DFT results

| crystal | symmetry | case | functional | remark | result | experiment |
|---|---|---|---|---|---|---|
| SrBi$_2$O$_6$ | P$\bar{3}$1m | biaxially strained by +1.5% in the (10$\bar{1}$0) plane | DFT-HSE06 | without LO-TO splitting | ω$_{max}$(Γ) 591 1/cm | - |
| MnV$_4$W | F$\bar{4}$3m | - | DFT-HSE06 | - | formation enthalpy 0.12 eV atom⁻¹ | - |
| Na$_2$InAlSeS$_3$ | P1 | - | PET-OMat-S (machine-learned potential) | - | formation enthalpy -1.03 eV atom⁻¹ | - |
| SbNbO$_4$ | Cmc2$_1$ | biaxially strained by -0.8% in the (001) plane | HSEsol | - | calculated band gap 3.25 eV | unstrained SbNbO4 (Pna21): band gap 3.12 eV (powder) |
| K$_2$CaCd$_2$Te$_4$ | C2/m | - | SOGGA11 | - | V/N 39.8 Å³ per atom | - |
| Mg$_3$ZnO$_4$ | Cmmm | biaxially strained by -1% in the (001) plane | DFT-HSE06 | - | calculated band gap 5.39 eV | - |
| W$_2$GaSi$_3$ | P4mm | - | HSE03 | - | near-Fermi-level density of states (DOS, window half-width ≈ 0.2 eV) 0.279 states/eV per atom | - |
| Pd$_5$Sn$_7$ | I4mm | uniaxial strain ∥ [100]: -4.5%, transverse dimensions constant | DFT-r2SCAN | - | near-Fermi-level density of states (DOS, window half-width ≈ 0.4 eV) 0.327 states/eV per atom; E$_{strained}$ − E$_{unstrained}$ 22.34 meV per atom; uniaxial stress (tension positive) -8.008 GPa | - |
| Pd$_2$CuAl$_3$ | P4/mmm | - | DFT-HSE06 | - | bulk modulus K 150 GPa | - |
| CsKCaBrI3 | Imm2 | - | DFT-PBEsol | - | softest optical mode frequency at q = 0 (negative if unstable) -41.34 1/cm; one-third of the trace of the high-frequency dielectric tensor 3.176; static refractive index n(0) averaged over directions 1.782 | - |
| Ga$_3$AlN$_4$ | P3m1 | biaxially strained by +1.2% in the (0001) plane | DFT-HSE06 | - | calculated smallest valence-to-conduction band gap at the same k-point 3.556 eV | Ga3AlN4 (alloy, P63mc): band gap 3.95 eV (film, 106 nm, 300 K, spectroscopic ellipsometry) |
| 3R-NbSe$_2$ | R3m | biaxially strained by +0.5% in the (0001) plane | GFN1-xTB (tight binding) | doubtful: it relaxed to a cell whose proportions differ from the given one's by over 8% | softest optical mode frequency at q = 0 (negative if unstable) 91.34 1/cm | - |